Calculated properties

Calculations on tetragonal CuAgAl2S4 [#82] with DFT (LDA) yield a m_e* of 0.21 m0. In the lab, ZnS (F-43m) shows a volume of 19.78 Å³/atom (diffraction). With DFT-PBEsol, we obtain for zinc-blende ZnS [#216] a volume per atom of 19.3 Å³ per atom. Calculations on cubic gallium antimonide with DFT (LDA) yield a volume per atom of 27.8 Å³ per atom. Calculations on 2H-elemental silver (uniaxial [1-100] strain of +3%, laterally clamped) with revPBE (remark: doubtful) yield an E_strain of 6.784 meV atom⁻¹.